Simulation summary

Crystal & Symmetry & Case & Theory & Remark & Result & lab value \\
\hline
In4Ga4SSe7 & Pm & +1.2% uniaxial strain along [010] & PBE+D3(BJ) & - & theoretical minimum vertical band gap 0.358 eV & - \\
wurtzite indium(III) nitride & - & - & PBEsol & - & crystal density 6.946 g/cm^3; mean nearest-neighbour (NN) spacing 2.153 angstrom; lattice parameter along the a axis 3.531 angstrom; length of lattice vector c 5.704 angstrom; average of the 4 shortest interatomic distances from the N site 2.155 angstrom & density 6.88 g/cm³ (wurtzite, 300 K), a = 3.533, c = 5.692 Å \\
AlInAsN & No. 25 & under biaxial strain of -1.5% in the (001) plane & PBE & - & maximum first-shell Al–neighbour separation r$_{max}$ 1.897 angstrom; (001) out-of-plane strain 1.533 % & - \\
ZrMgLi$_{2}$O$_{4}$ & No. 119 & -0.8% axial strain in the [001] direction & PBE0 & - & theoretical electronic band gap 5.48 eV & - \\
WSi$_{2}$C$_{3}$ & No. 156 & - & TPSS & - & formation energy 0.07 eV per atom & - \\
Mo$_{2}$Se$_{3}$Te & No. 156 & under biaxial strain of -0.8% in the (0001) plane & r²SCAN+rVV10 & - & hole effective mass (harmonic mean over directions) 1.260 mₑ & - \\
ZnMgTe$_{2}$ & No. 156 & under biaxial strain of -1.6% in the (0001) plane & PBEsol & - & volume per atom 30.0 Å³/atom & - \\
H$_{4}$CoO$_{2}$BrCl & No. 8 & ferromagnetic (110) planes stacked antiferromagnetically & HSE06 & - & theoretical electronic band gap 4.11 eV & - \\
Ca2ZnN2 & I4/mmm & - & PBEsol+D3(BJ) & - & formation energy -1.12 eV per atom & formation enthalpy -379 kJ/mol (298 K, calorimetry) \\
InGaAl2O6 & R3 & - & PBE & - & lowest zone-centre optic mode frequency (negative when imaginary) 158.9 cm^-1 & - \\
CoMoSi & No. 216 & - & PET-OMat-S (machine-learned potential) & without LO-TO splitting & maximum zone-center phonon frequency (no LO-TO splitting) 318 cm^-1 & - \\
V$_{2}$BaLiO$_{6}$ & No. 123 & - & PBE+U & - & maximum spin magnetic moment on a single atom 0.710 μB & - \\
SnO$_{2}$ (stannic oxide) & No. 186 & under biaxial strain of +4.5% in the (0001) plane & PBE+D3(BJ) & without LO-TO splitting & maximum zone-center phonon frequency (no LO-TO splitting) 489 cm^-1 & unstrained SnO2 (rutile (cassiterite), P42/mnm): highest zone-centre phonon 773 cm⁻¹ (Raman) \\
VTiGe$_{2}$Si$_{2}$ & No. 22 & - & PET-MAD-S 1.6 (machine-learned potential) & - & lowest zone-centre optic mode frequency (negative when imaginary) 131.4 cm^-1 & - \\
Sn$_{3}$GeSi$_{2}$N$_{8}$ & No. 6 & -1% axial strain in the [001] direction & PBEsol+D3 & - & conduction-band effective mass 0.24 mₑ & - \\
Ag7In5 & Imm2 & - & PBEsol & - & N(E) within ~0.4 eV of E$_{F}$ 0.259 states/eV per atom & - \\
AlScN$_{2}$ & No. 123 & - & LDA & - & theoretical electronic band gap 0.62 eV & - \\
galena (lead sulphide) & - & +1.6% axial strain in the [001] direction & PW91 & - & conduction-band effective mass 0.16 mₑ & unstrained PbS (Fm-3m): electron mass 0.1 m_e \\
HfTiV2O8 & P2 & +1.6% biaxial strain in the (001) plane & MACE-MPA-0 (machine-learned potential) & - & energy relative to the unstrained structure 4.349 meV atom⁻¹; ⟨σ$_{∥}$⟩ (tension positive) 3.526 GPa & - \\
orthorhombic Cu2SeSO8 & No. 38 & ε_biax = -3% in the (001) plane, all other strains zero & PBE & - & net magnetic moment μ 0.17 μB/atom & - \\
SnCu$_{6}$Sb & No. 25 & +1.5% axial strain in the [001] direction & PET-OMAD-S (machine-learned potential) & - & volume per atom 14.1 Å³/atom & - \\
Sn$_{4}$Cs$_{2}$Cl$_{5}$Br$_{5}$ & No. 8 & -2.4% axial strain in the [100] direction & PBEsol & - & theoretical electronic band gap 2.79 eV & - \\
SiC (carborundum) & No. 187 & - & rev-vdW-DF2 & - & conduction-band effective mass 0.38 mₑ & SiC (phase not stated): electron mass 0.6 m_e (mean value) \\
CrGdGe$_{3}$ & No. 194 & - & PBEsol & - & net magnetic moment μ 1.65 μB/atom & - \\